Relaxed structures from a DFT study of N on O's site in LaAlO3 (R-3c)

They can include metastable forms and reference structures, such as a clean host or a free molecule. Learned potentials proposed many of the starting structures, and made any amorphous part.

A periodic cell (Al16La16NO47, charge +2, atomic moments summing to 0.8 μB), relaxed in r2SCAN with forces of up to 0.26 eV/Å left:
80
Lattice="-5.3688 3.0997 8.7405 -5.3688 -3.0997 -8.7405 0 -6.1993 8.7405" pbc="T T T"
La -5.538 -3.151 -5.523
O -5.305 -4.619 -3.371
O -6.581 -2.255 -3.352
O -3.874 -2.401 -3.268
Al -5.419 -3.18 -2.187
O -6.814 -3.939 -1.249
La -5.396 -6.217 -1.084
O -4.118 -3.963 -1.066
La -8.031 -1.565 -1.141
O -5.367 -1.627 -1.077
La -2.621 -1.519 -1.053
O -7.958 -3.059 0.947
O -5.312 -7.697 1.032
O -6.62 -5.369 1.011
O -2.647 -3.052 1.011
O -3.96 -0.716 1.022
La -5.335 -3.127 1.056
O -3.946 -5.374 1.194
O -1.298 -0.755 1.155
O -9.287 -0.632 1.208
O -6.67 -0.679 1.292
Al -8.063 -1.697 2.094
Al -5.361 -6.19 2.18
Al -2.714 -1.556 2.156
O -6.79 -7 3.148
O -9.461 -2.436 3.112
O -4.125 -2.352 3.136
La -2.701 -4.577 3.243
La -8.053 -4.692 3.272
O -5.483 -4.641 3.304
O -1.43 -2.369 3.304
La -5.289 0.003 3.286
O -2.741 -0.048 3.324
O -4.069 -6.934 3.358
O -6.854 -2.26 3.369
N -8.694 0.154 4.268
Al -8.039 -7.747 4.366
Al -5.381 -3.072 4.354
O -7.983 -6.166 5.402
La -5.379 -6.15 5.437
O -2.579 -6.068 5.374
O -9.317 -3.865 5.417
O -3.954 -3.789 5.39
O -5.33 -1.48 5.379
O -6.548 0.982 5.413
La -2.704 -1.577 5.463
O -6.62 -3.872 5.572
O -1.266 -3.793 5.598
La -8.031 -1.763 5.57
O -3.89 0.786 5.593
Al -2.674 -4.632 6.546
Al -5.355 0.014 6.548
Al -8.03 -4.694 6.565
O -4.087 -5.484 7.485
O -6.804 -0.766 7.517
O -9.425 -5.481 7.57
La -5.331 -3.109 7.643
O -6.77 -5.519 7.693
O -1.386 -5.493 7.684
O -8.089 -3.163 7.706
O -2.753 -3.171 7.729
O -4.121 -0.879 7.693
O -5.33 1.492 7.775
Al -5.348 -6.198 8.721
Al -2.684 -1.567 8.723
Al -8.051 -1.542 8.73
Al -10.712 -6.192 8.759
La -8.065 -4.611 9.747
O -5.259 -4.58 9.709
O -6.616 -2.252 9.749
La -2.693 -4.632 9.806
La -5.389 -0.048 9.805
O -3.936 -2.264 9.973
Al -5.358 -3.106 10.905
O -6.769 -4.015 11.771
O -4.101 -3.928 12.082
O -5.486 -1.632 12.101
Al -7.891 -4.391 13.082
Al -5.375 -0.009 13.099
La -5.298 -3.049 14.234

A periodic cell (Al16La16NO47, charge +2, atomic moments summing to 0.8 μB), relaxed in r2SCAN with forces of up to 0.15 eV/Å left:
80
Lattice="-5.3688 3.0997 8.7405 -5.3688 -3.0997 -8.7405 0 -6.1993 8.7405" pbc="T T T"
La -5.594 -3.014 -5.396
O -4.031 -2.287 -3.396
O -5.204 -4.641 -3.321
O -6.771 -2.404 -3.289
Al -5.343 -3.102 -2.222
O -6.652 -3.982 -1.156
O -5.445 -1.532 -1.166
La -5.389 -6.169 -1.112
O -3.972 -3.749 -1.092
La -7.998 -1.565 -1.134
La -2.676 -1.528 -1.062
Al -8.039 -4.662 -0.011
O -6.733 -5.561 1.015
La -5.29 -3.117 1.04
O -4.043 -0.871 1.049
O -5.215 -7.726 1.108
O -4.029 -5.315 1.102
O -7.834 -3.164 1.066
O -2.538 -3.079 1.071
O -6.715 -0.762 1.087
O -1.381 -0.632 1.11
O -9.409 -0.792 1.216
Al -5.366 -6.178 2.174
Al -7.887 -1.814 2.18
Al -2.676 -1.542 2.17
N -8.79 -0.21 2.362
O -5.55 -4.585 3.212
O -9.297 -2.582 3.209
O -3.98 -2.413 3.241
O -6.72 -7.034 3.256
La -8.056 -4.739 3.292
La -2.698 -4.59 3.282
O -1.281 -2.224 3.267
La -5.296 0.018 3.271
O -2.819 0.009 3.291
O -4.006 -6.785 3.366
O -6.653 -2.103 3.407
Al -2.692 -7.584 4.446
Al -5.361 -3.086 4.372
O -6.792 0.613 5.333
O -4.065 -4.01 5.402
O -7.938 -6.199 5.473
La -5.391 -6.159 5.473
O -2.481 -6.169 5.509
O -9.454 -3.997 5.465
O -6.743 -3.787 5.479
O -1.392 -3.72 5.494
La -8.058 -1.59 5.521
O -5.172 -1.569 5.508
La -2.69 -1.569 5.476
O -4.084 0.892 5.507
Al -8.05 -4.654 6.551
Al -2.68 -4.622 6.552
Al -5.358 0 6.562
O -3.973 -5.51 7.619
O -8.179 -3.073 7.621
La -5.348 -3.091 7.626
O -2.86 -3.08 7.629
O -6.668 -0.856 7.604
O -9.338 -5.547 7.664
O -6.666 -5.314 7.667
O -1.296 -5.261 7.674
O -3.974 -0.639 7.71
O -5.485 1.568 7.709
Al -5.36 -6.199 8.731
Al -0.051 -6.113 8.733
Al -8.036 -1.514 8.719
La -8.033 -4.497 9.725
O -5.233 -4.646 9.821
La -2.707 -4.619 9.805
O -6.719 -2.384 9.789
La -5.394 -0.069 9.847
O -4.051 -2.222 9.894
Al -5.388 -3.122 10.928
O -6.779 -4.118 11.911
O -4.046 -3.8 12.068
O -5.58 -1.621 12.063
Al -2.729 -4.631 13.131
Al -5.362 -0.009 13.097
La -5.332 -3.067 14.235

A periodic cell (Al40La40NO119, charge +2, atomic moments summing to 0.8 μB), relaxed in r2SCAN:
200
Lattice="-2.6844 -4.6495 13.1107 8.0532 7.7492 8.7405 -13.4219 1.5498 4.3702" pbc="T T T"
La -5.374 0.004 3.271
O -2.834 0.003 3.286
O -1.314 2.236 3.288
O 1.408 2.501 3.332
La -0.24 0.063 3.362
Al -8.056 1.539 4.369
Al -2.736 1.571 4.392
O 1.294 0.836 5.346
O -6.764 0.642 5.445
O -1.429 0.648 5.47
O -9.44 0.827 5.466
O -4.106 0.901 5.471
O -7.913 3.096 5.457
La -5.378 3.103 5.456
O -2.551 3.094 5.48
La -0.036 3.13 5.477
O 2.896 3.111 5.523
O -12.109 0.758 5.645
Al 0.002 -0.018 6.549
Al -5.359 -0.007 6.554
Al -2.697 4.646 6.561
Al 2.694 4.664 6.573
N -11.465 1.348 6.785
O -6.635 -0.906 7.64
O -1.265 -0.915 7.646
O -3.947 -0.654 7.644
O -5.513 1.544 7.65
La -2.69 1.545 7.648
La -7.98 1.559 7.636
O -0.119 1.554 7.598
O -9.413 3.646 7.582
O -3.972 3.749 7.644
O 1.418 3.75 7.644
O -9.302 -0.585 7.735
O -6.673 3.976 7.662
O -1.277 3.995 7.654
O 4.108 4.044 7.68
La 5.371 6.208 7.666
Al -2.686 -1.557 8.743
Al -5.368 3.097 8.743
Al 0.005 3.095 8.732
Al -8.042 -1.557 8.751
Al -10.746 3.254 8.819
O -9.528 2.091 9.667
O -1.424 -2.471 9.84
O -4.104 -2.185 9.838
O -13.274 -0.018 9.823
La -5.367 -0.006 9.833
O -2.531 -0.007 9.834
La -0.004 -0.007 9.829
O -4.1 2.194 9.824
O 1.276 2.181 9.81
O -6.797 2.446 9.831
O -1.408 2.433 9.818
La -2.685 4.631 9.829
O 0.159 4.639 9.828
La 2.682 4.646 9.831
O -5.234 4.654 9.831
O -1.424 6.834 9.838
O 3.955 6.835 9.829
O 1.269 7.095 9.834
O 6.636 7.127 9.848
La -10.761 -0.066 9.894
O -7.866 -0.028 9.866
La -7.998 4.681 9.863
Al -8.066 1.534 10.902
Al -2.686 1.546 10.917
Al 0.007 6.184 10.915
Al 5.358 6.184 10.922
Al -5.345 6.2 10.957
O -3.963 -3.746 12
La -8.056 -1.553 12.014
O -10.898 -1.545 11.999
O -5.533 -1.548 12.014
La -2.703 -1.526 12.006
O -0.151 -1.538 12.004
O -3.968 0.645 12.004
O -9.346 0.654 11.987
O 1.405 0.652 12.002
O -12.009 0.91 12.01
O -6.658 0.923 12.044
O -1.282 0.903 12.025
O -8.262 3.112 11.951
La -5.364 3.082 12.013
O -2.841 3.087 12.003
La 0.002 3.09 12.006
O 2.536 3.096 12.007
O -6.634 5.29 12.02
O -1.254 5.272 12.001
O 4.107 5.289 12.019
O -3.938 5.531 12.02
O 1.419 5.551 12.025
La -2.647 7.731 11.965
O -0.142 7.742 12.003
La -10.752 3.097 12.056
O -5.43 7.733 12.157
Al -2.741 -4.575 13.104
Al -10.745 -0.004 13.109
Al -5.378 0.003 13.111
Al 0.002 0.031 13.098
Al -8.066 4.646 13.104
Al -2.671 4.614 13.095
Al 2.697 4.634 13.102
O -7.904 -3.107 14.208
La -5.401 -3.068 14.191
O -2.556 -3.076 14.205
O -9.465 -0.905 14.18
O -4.095 -0.897 14.188
O -12.157 -0.653 14.198
O -6.783 -0.657 14.213
O -1.393 -0.657 14.206
O -10.585 1.541 14.199
La -8.055 1.539 14.198
O -5.216 1.541 14.207
La -2.692 1.536 14.194
O 0.156 1.543 14.211
La 2.686 1.541 14.204
O -6.784 3.733 14.17
O -1.411 3.706 14.181
O 3.957 3.737 14.201
O -9.467 3.987 14.196
O -4.099 3.983 14.211
O 1.28 3.988 14.199
La -5.401 6.121 14.227
O -2.492 6.134 14.171
O -7.884 6.189 14.211
La 0.082 6.168 14.16
O 2.829 6.187 14.203
La 5.344 6.164 14.226
Al -13.425 -1.558 15.287
Al -8.066 -1.552 15.296
Al -2.686 -1.54 15.299
Al -10.739 3.094 15.296
Al -5.381 3.076 15.295
Al 0 3.1 15.286
Al -2.521 7.489 15.293
O -14.687 -2.469 16.423
O -9.341 -2.454 16.373
O -12.02 -2.2 16.397
O -6.666 -2.199 16.401
La -10.726 0.003 16.369
O -8.223 -0.004 16.387
La -5.374 0 16.384
O -2.842 0.011 16.373
La -0.008 0.052 16.385
O -6.659 2.181 16.369
O -1.281 2.206 16.389
O -9.339 2.443 16.4
O -3.972 2.439 16.409
O 1.406 2.445 16.394
La -2.683 4.548 16.416
La -8.065 4.631 16.397
O -5.551 4.625 16.386
La 2.68 4.64 16.397
O 5.208 4.631 16.399
O -0.164 4.668 16.36
O -3.898 6.729 16.368
O -6.631 7.092 16.384
Al -8.06 1.543 17.482
Al -2.691 1.53 17.489
Al 2.682 1.551 17.495
Al -5.365 6.176 17.477
La -13.404 -1.406 18.477
O -6.782 0.644 18.564
O -1.406 0.622 18.556
O -12.128 0.68 18.564
O -9.462 0.897 18.6
O -4.094 0.879 18.585
O 1.276 0.921 18.595
O -7.899 3.092 18.57
La -5.381 3.083 18.579
O -2.533 3.076 18.585
La 0.003 3.097 18.586
O 2.842 3.109 18.561
O -4.109 5.266 18.579
O 1.269 5.274 18.558
O -6.789 5.547 18.581
O -1.414 5.528 18.578
Al -10.743 -0.01 19.668
Al -8.057 4.632 19.666
Al -2.689 4.627 19.674
Al 2.678 4.649 19.654
O -10.907 1.504 20.808
La -8.052 1.538 20.759
O -5.532 1.544 20.764
La -2.687 1.543 20.764
O -0.164 1.561 20.753
O -9.331 3.714 20.751
O -3.956 3.735 20.768
O 1.415 3.744 20.757
O -6.648 3.992 20.771
O -1.276 4.009 20.773
La -5.384 6.178 20.758
Al -5.372 3.09 21.851
Al -0.005 3.095 21.851
La -8.057 4.644 22.934
La -2.677 4.644 22.943
O -9.452 2.235 22.998
O -6.784 2.461 22.971
O -5.22 4.638 22.953

A periodic cell (Al16La16NO47, charge +3, atomic moments summing to 1.6 μB), relaxed in r2SCAN:
80
Lattice="-5.3688 3.0997 8.7405 -5.3688 -3.0997 -8.7405 0 -6.1993 8.7405" pbc="T T T"
La -5.602 -3.028 -5.344
O -4.018 -2.322 -3.371
O -5.241 -4.658 -3.26
O -6.751 -2.396 -3.291
Al -5.35 -3.103 -2.19
La -7.99 -1.574 -1.176
La -5.392 -6.162 -1.115
O -6.678 -3.929 -1.122
O -3.993 -3.754 -1.052
O -5.46 -1.515 -1.146
La -2.698 -1.525 -1.058
Al -8.036 -4.655 0
Al -2.671 -4.611 -0.017
O -9.471 -0.93 0.935
O -6.701 -5.598 0.988
O -4.047 -0.879 1.048
O -4.007 -5.373 1.105
La -5.262 -3.153 1.057
O -2.575 -3.116 1.124
O -1.366 -0.698 1.076
O -5.219 -7.807 1.153
O -7.816 -3.215 1.16
O -6.744 -0.755 1.178
N -8.985 -0.301 1.96
Al -5.355 -6.213 2.175
Al -7.81 -1.852 2.23
Al -2.671 -1.543 2.176
O -5.505 -4.59 3.2
O -6.719 -6.991 3.282
La -8.038 -4.747 3.308
La -2.687 -4.594 3.295
O -9.267 -2.376 3.254
O -3.975 -2.373 3.279
O -1.284 -2.207 3.295
La -5.259 0.029 3.291
O -2.763 0.042 3.254
O -3.997 -6.887 3.355
O -6.63 -2.082 3.479
Al -10.724 -3.082 4.367
Al -5.34 -3.092 4.396
Al -2.676 -7.591 4.472
O -6.782 0.568 5.262
O -9.409 -3.971 5.414
O -4.039 -4.023 5.383
O -7.949 -6.219 5.508
La -5.381 -6.15 5.483
O -6.711 -3.843 5.485
O -1.368 -3.778 5.471
La -2.692 -1.575 5.49
O -4.058 0.841 5.487
O -2.503 -6.199 5.561
La -8.053 -1.594 5.552
O -5.174 -1.605 5.585
Al -8.052 -4.652 6.557
Al -2.691 -4.613 6.556
Al -5.367 0.013 6.559
O -9.388 -5.478 7.642
O -4.012 -5.462 7.634
O -8.15 -3.055 7.607
La -5.339 -3.095 7.631
O -2.861 -3.023 7.575
O -6.694 -0.792 7.626
O -5.557 1.642 7.551
O -6.704 -5.337 7.713
O -1.355 -5.203 7.711
O -4.002 -0.573 7.778
Al -0.115 -6.105 8.653
Al -5.365 -6.192 8.75
La -7.989 -4.437 9.718
La -2.707 -4.614 9.807
O -6.684 -2.365 9.769
La -5.432 -0.105 9.833
O -5.259 -4.667 9.868
O -4.021 -2.274 9.877
Al -5.362 -3.109 10.932
O -6.765 -4.029 11.942
O -5.502 -1.537 11.996
O -4.041 -3.778 12.093
Al -2.72 -4.626 13.132
La -5.333 -3.053 14.215

A periodic cell (Al16La16NO47, charge +3), relaxed in HSE06:
80
Lattice="-5.3688 3.0997 8.7405 -5.3688 -3.0997 -8.7405 0 -6.1993 8.7405" pbc="T T T"
La -5.503 -3.048 -5.436
O -4.074 -2.217 -3.386
O -5.185 -4.63 -3.324
O -6.769 -2.427 -3.272
Al -5.362 -3.096 -2.205
La -5.39 -6.166 -1.123
O -6.623 -4.016 -1.128
O -3.947 -3.707 -1.115
La -8.056 -1.562 -1.146
La -2.633 -1.544 -1.086
O -5.56 -1.519 -1.043
Al -8.03 -4.66 -0.002
Al -2.672 -4.581 -0.023
O -1.496 -0.602 1.024
O -5.231 -7.754 1.118
O -6.759 -5.581 1.066
O -4.061 -5.299 1.067
La -5.272 -3.168 1.055
O -7.787 -3.147 1.069
O -2.585 -3.047 1.059
O -9.56 -0.925 1.125
O -4.259 -0.886 1.152
O -7.296 -0.476 1.314
N -8.593 -0.308 1.993
Al -5.357 -6.199 2.175
Al -2.69 -1.536 2.179
Al -7.967 -1.997 2.336
O -5.516 -4.628 3.243
O -1.206 -2.206 3.2
O -6.657 -7.065 3.298
O -3.942 -6.843 3.294
La -8.04 -4.828 3.322
La -2.681 -4.588 3.305
O -9.268 -2.62 3.316
O -3.915 -2.447 3.303
La -5.271 0.047 3.308
O -2.766 -0.006 3.288
O -6.576 -2.088 3.359
Al -2.668 -7.576 4.444
Al -5.349 -3.098 4.385
Al -2.69 1.532 4.389
O -6.835 0.582 5.34
La -5.382 -6.169 5.443
O -6.788 -3.775 5.441
O -1.441 -3.675 5.448
O -7.928 -6.211 5.468
O -2.462 -6.146 5.477
O -9.495 -4.018 5.526
O -4.111 -4.034 5.463
O -5.185 -1.572 5.52
La -2.68 -1.55 5.481
O -4.095 0.889 5.473
La -8.052 -1.607 5.562
Al -2.663 -4.612 6.545
Al -8.041 -4.656 6.56
Al -5.357 0.001 6.556
O -3.865 -5.57 7.635
O -6.597 -5.294 7.638
O -1.226 -5.218 7.611
La -5.335 -3.054 7.618
O -2.86 -3.085 7.645
O -8.157 -3.041 7.611
O -6.646 -0.843 7.635
O -5.515 1.586 7.633
O -9.278 -5.554 7.692
O -3.953 -0.616 7.7
Al -5.252 -6.108 8.639
Al -0.044 -6.117 8.704
La -8.047 -4.379 9.72
O -5.242 -4.634 9.787
La -2.667 -4.608 9.806
O -6.733 -2.325 9.829
La -5.423 -0.095 9.845
O -4.068 -2.19 9.884
Al -5.374 -3.116 10.928
O -6.711 -4.12 11.936
O -3.985 -3.815 12.026
O -5.551 -1.627 12.082
Al -5.363 -0.019 13.119
La -5.325 -3.061 14.233

A periodic cell (Al16La16NO47, charge +2, net moment 1 μB), relaxed in HSE06 with forces of up to 0.17 eV/Å left:
80
Lattice="-5.3688 3.0997 8.7405 -5.3688 -3.0997 -8.7405 0 -6.1993 8.7405" pbc="T T T"
La -5.461 -3.13 -5.488
Al -8.013 -1.551 -4.364
O -5.191 -4.611 -3.4
O -4.067 -2.184 -3.317
O -6.753 -2.397 -3.248
Al -5.36 -3.114 -2.209
O -6.636 -4.087 -1.182
O -3.959 -3.784 -1.153
La -8.085 -1.571 -1.173
La -2.638 -1.574 -1.153
La -5.393 -6.216 -1.129
O -5.56 -1.586 -0.954
Al -8.037 -4.639 -0.013
Al -2.691 -4.611 -0.035
O -7.803 -2.966 0.917
O -5.254 -7.712 1.03
O -2.599 -3.027 0.988
O -6.765 -5.476 1.124
O -4.075 -5.281 1.098
La -5.323 -3.153 1.086
O -1.494 -0.6 1.072
O -9.545 -0.94 1.159
O -4.26 -0.832 1.182
O -7.256 -0.207 2.042
Al -5.367 -6.203 2.18
Al -8.199 -1.797 2.209
Al -2.714 -1.553 2.164
O -6.633 -7.132 3.247
O -3.941 -6.899 3.229
O -9.374 -2.641 3.214
O -3.978 -2.479 3.229
O -1.286 -2.277 3.206
N -8.068 -0.055 3.162
La -8.03 -4.73 3.308
O -5.482 -4.72 3.345
La -2.672 -4.626 3.293
O -6.72 -2.348 3.277
O -2.752 -0.056 3.343
La -5.208 0.05 3.377
Al -5.369 -3.115 4.365
O -7.884 -6.172 5.419
La -5.335 -6.201 5.407
O -2.51 -6.138 5.376
O -5.226 -1.516 5.397
O -6.78 0.671 5.443
O -9.444 -3.977 5.495
O -4.061 -3.944 5.475
O -1.395 -3.689 5.503
La -8.044 -1.629 5.508
La -2.669 -1.575 5.47
O -4.066 0.924 5.495
O -6.72 -3.775 5.567
Al -2.662 -4.645 6.537
Al -5.369 -0.014 6.547
Al -8.044 -4.683 6.575
O -3.916 -5.615 7.547
O -9.324 -5.599 7.635
O -1.254 -5.34 7.59
La -5.339 -3.072 7.629
O -6.658 -0.926 7.59
O -3.968 -0.722 7.613
O -2.833 -3.162 7.73
O -8.19 -3.116 7.666
O -5.521 1.497 7.678
O -6.703 -5.433 7.774
Al -5.224 -6.122 8.636
Al -5.378 3.084 8.735
O -5.187 -4.579 9.715
La -8.118 -4.422 9.749
La -2.647 -4.606 9.817
O -6.763 -2.353 9.831
La -5.435 -0.032 9.811
O -4.061 -2.106 9.907
Al -5.357 -3.099 10.923
O -6.614 -4.024 11.963
O -3.935 -3.832 11.988
O -5.544 -1.638 12.112
Al -8.005 -4.576 13.088
Al -5.375 -0.034 13.098
La -5.365 -3.073 14.202

A periodic cell (Al16La16NO47, charge +1, net moment 2 μB), relaxed in HSE06:
80
Lattice="-5.3688 3.0997 8.7405 -5.3688 -3.0997 -8.7405 0 -6.1993 8.7405" pbc="T T T"
Al -5.369 -3.099 -8.734
La -5.485 -3.107 -5.466
O -5.187 -4.65 -3.292
O -6.803 -2.481 -3.276
O -4.113 -2.191 -3.327
Al -5.369 -3.11 -2.195
La -5.394 -6.203 -1.094
O -6.62 -4.04 -1.104
O -3.934 -3.722 -1.104
La -8.054 -1.557 -1.105
O -5.547 -1.552 -1.089
La -2.683 -1.545 -1.082
Al -2.684 -4.638 0.002
O -5.19 -7.741 1.085
O -6.796 -5.575 1.095
O -4.108 -5.265 1.091
O -7.862 -3.106 1.064
La -5.357 -3.112 1.087
O -2.506 -3.089 1.077
O -9.493 -0.916 1.136
O -4.124 -0.924 1.101
O -6.826 -0.59 1.134
O -1.438 -0.612 1.097
Al -5.364 -6.2 2.182
Al -8.061 -1.639 2.152
Al -2.691 -1.559 2.176
O -6.622 -7.133 3.278
O -3.921 -6.823 3.263
La -8.05 -4.671 3.28
O -5.549 -4.655 3.285
La -2.681 -4.629 3.276
O -9.303 -2.509 3.271
O -3.946 -2.477 3.268
O -6.633 -2.162 3.284
O -1.262 -2.185 3.271
N -8.168 -0.004 3.281
La -5.307 0.003 3.28
O -2.829 -0.009 3.286
Al -8.054 -7.743 4.379
Al -2.668 -7.668 4.4
Al -5.369 -3.098 4.372
O -6.818 0.602 5.441
O -7.868 -6.199 5.461
La -5.371 -6.193 5.465
O -2.502 -6.183 5.473
O -9.476 -4.027 5.472
O -4.111 -4.024 5.463
O -6.79 -3.726 5.478
O -1.426 -3.716 5.471
La -8.055 -1.611 5.534
La -2.688 -1.569 5.48
O -5.184 -1.547 5.456
O -4.118 0.934 5.463
Al -8.05 -4.665 6.554
Al -2.683 -4.648 6.559
Al -5.37 -0.008 6.55
O -3.94 -5.584 7.646
O -1.25 -5.278 7.647
La -5.346 -3.102 7.649
O -6.627 -0.945 7.634
O -3.939 -0.631 7.642
O -9.301 -5.594 7.651
O -6.625 -5.272 7.656
O -8.235 -3.108 7.655
O -2.858 -3.109 7.657
O -5.55 1.536 7.657
Al -5.368 -6.191 8.746
Al -2.682 -1.554 8.736
La -8.055 -4.591 9.765
O -5.186 -4.64 9.826
La -2.688 -4.636 9.815
O -6.794 -2.465 9.828
O -4.11 -2.164 9.841
La -5.376 -0.016 9.83
Al -5.367 -3.102 10.928
O -6.613 -4.037 12.018
O -3.933 -3.735 12.016
O -5.552 -1.563 12.03
Al -5.365 -0.007 13.11
La -5.357 -3.09 14.208

A periodic cell (Al16La16NO47, net moment 1 μB), relaxed in HSE06:
80
Lattice="-5.3688 3.0997 8.7405 -5.3688 -3.0997 -8.7405 0 -6.1993 8.7405" pbc="T T T"
La -5.392 -3.093 -5.489
Al -8.051 -1.551 -4.368
O -5.168 -4.641 -3.3
O -6.793 -2.48 -3.281
O -4.111 -2.163 -3.281
Al -5.366 -3.108 -2.192
La -5.365 -6.199 -1.101
O -6.621 -4.055 -1.115
O -3.933 -3.722 -1.102
La -8.057 -1.551 -1.093
O -5.561 -1.563 -1.074
La -2.68 -1.552 -1.092
Al -2.686 -4.65 -0.004
O -5.165 -7.757 1.102
O -6.796 -5.591 1.085
O -4.117 -5.258 1.094
O -7.849 -3.104 1.068
La -5.364 -3.104 1.095
O -2.501 -3.088 1.075
O -9.499 -0.978 1.055
O -4.125 -0.926 1.105
O -6.809 -0.594 1.131
O -1.437 -0.601 1.104
Al -5.367 -6.195 2.188
Al -8.066 -1.591 2.169
Al -2.686 -1.553 2.184
O -6.627 -7.148 3.263
O -3.944 -6.763 3.303
La -8.051 -4.657 3.281
O -5.57 -4.661 3.286
La -2.683 -4.641 3.279
O -9.31 -2.519 3.255
O -3.933 -2.495 3.27
O -6.607 -2.21 3.261
O -1.25 -2.175 3.269
N -8.218 -0.003 3.279
La -5.361 -0.015 3.29
O -2.867 -0.015 3.294
Al -2.677 -7.719 4.385
Al -10.733 -3.102 4.369
Al -5.368 -3.108 4.367
O -5.187 -1.534 5.442
O -7.858 -6.191 5.451
La -5.368 -6.199 5.46
O -2.485 -6.18 5.462
O -9.48 -4.031 5.463
O -4.115 -4.029 5.462
O -6.791 -3.708 5.482
O -1.428 -3.697 5.479
La -2.683 -1.551 5.465
La -8.028 -1.542 5.457
O -6.784 0.652 5.501
O -4.103 0.942 5.481
Al -8.051 -4.65 6.555
Al -2.683 -4.647 6.559
Al -5.367 0.005 6.562
O -9.309 -5.593 7.636
O -3.939 -5.599 7.637
La -5.37 -3.104 7.647
O -6.62 -0.952 7.64
O -3.938 -0.625 7.646
O -6.626 -5.277 7.655
O -1.25 -5.263 7.656
O -8.241 -3.112 7.66
O -2.884 -3.111 7.66
O -5.565 1.543 7.658
Al -5.369 -6.196 8.746
Al -2.682 -1.557 8.737
Al -5.368 3.09 8.738
La -8.065 -4.637 9.826
O -5.175 -4.636 9.817
La -2.691 -4.647 9.828
O -6.801 -2.475 9.836
La -5.376 -0.012 9.828
O -4.111 -2.156 9.85
Al -5.369 -3.105 10.928
O -6.621 -4.055 12.007
O -3.939 -3.73 12.021
O -5.565 -1.571 12.039
La -5.363 -3.106 14.207

A periodic cell (Al16La16NO47, charge -1), relaxed in HSE06:
80
Lattice="-5.3688 3.0997 8.7405 -5.3688 -3.0997 -8.7405 0 -6.1993 8.7405" pbc="T T T"
La -5.295 -3.099 -5.463
O -5.16 -4.634 -3.3
O -6.805 -2.487 -3.274
O -4.12 -2.118 -3.221
Al -5.366 -3.1 -2.183
La -5.342 -6.2 -1.093
O -6.616 -4.063 -1.11
O -3.933 -3.722 -1.093
O -5.562 -1.569 -1.083
La -2.682 -1.555 -1.096
La -8.052 -1.546 -1.09
Al -5.364 -0.011 -0.006
O -9.489 -0.973 1.044
O -5.159 -7.753 1.096
O -6.805 -5.601 1.088
O -4.124 -5.252 1.098
O -7.86 -3.109 1.072
La -5.373 -3.096 1.095
O -2.491 -3.096 1.084
O -4.114 -0.94 1.09
O -6.782 -0.648 1.055
O -1.434 -0.604 1.098
Al -5.369 -6.201 2.188
Al -8.056 -1.544 2.189
Al -2.683 -1.545 2.191
O -9.318 -2.547 3.243
O -6.598 -2.226 3.246
O -6.622 -7.149 3.268
O -3.946 -6.769 3.301
O -5.564 -4.667 3.287
La -2.678 -4.655 3.276
La -8.047 -4.647 3.28
O -3.927 -2.508 3.274
O -1.25 -2.167 3.277
N -8.225 -0.01 3.287
La -5.442 -0.001 3.275
O -2.901 -0.01 3.287
Al -5.367 -3.11 4.366
Al -8.056 1.54 4.366
Al -2.684 1.541 4.364
La -8.046 -1.508 5.401
O -5.193 -1.532 5.438
La -2.688 -1.541 5.445
O -7.86 -6.192 5.452
La -5.371 -6.202 5.458
O -2.491 -6.178 5.463
O -9.494 -4.038 5.465
O -4.124 -4.029 5.47
O -6.802 -3.703 5.467
O -1.434 -3.69 5.476
O -6.784 0.66 5.509
O -4.113 0.949 5.475
Al -8.054 -4.643 6.559
Al -2.684 -4.644 6.561
Al -5.365 0.006 6.561
O -9.304 -5.595 7.637
O -3.934 -5.597 7.648
O -6.61 -5.27 7.639
La -5.387 -3.1 7.648
O -6.612 -0.947 7.647
O -3.932 -0.621 7.637
O -1.245 -5.254 7.656
O -8.242 -3.111 7.659
O -2.892 -3.111 7.658
O -5.562 1.546 7.657
Al -8.054 -1.561 8.736
Al -2.685 -1.56 8.734
Al -5.366 3.095 8.738
O -5.191 -4.654 9.837
La -2.688 -4.666 9.85
O -6.805 -2.487 9.839
O -4.123 -2.16 9.835
La -5.37 -0.002 9.835
La -8.046 -4.698 9.894
Al -5.367 -3.093 10.93
O -6.6 -3.99 12.04
O -3.926 -3.708 12.013
O -5.564 -1.553 12.027
Al -5.368 -0.003 13.107
La -5.375 -3.11 14.2
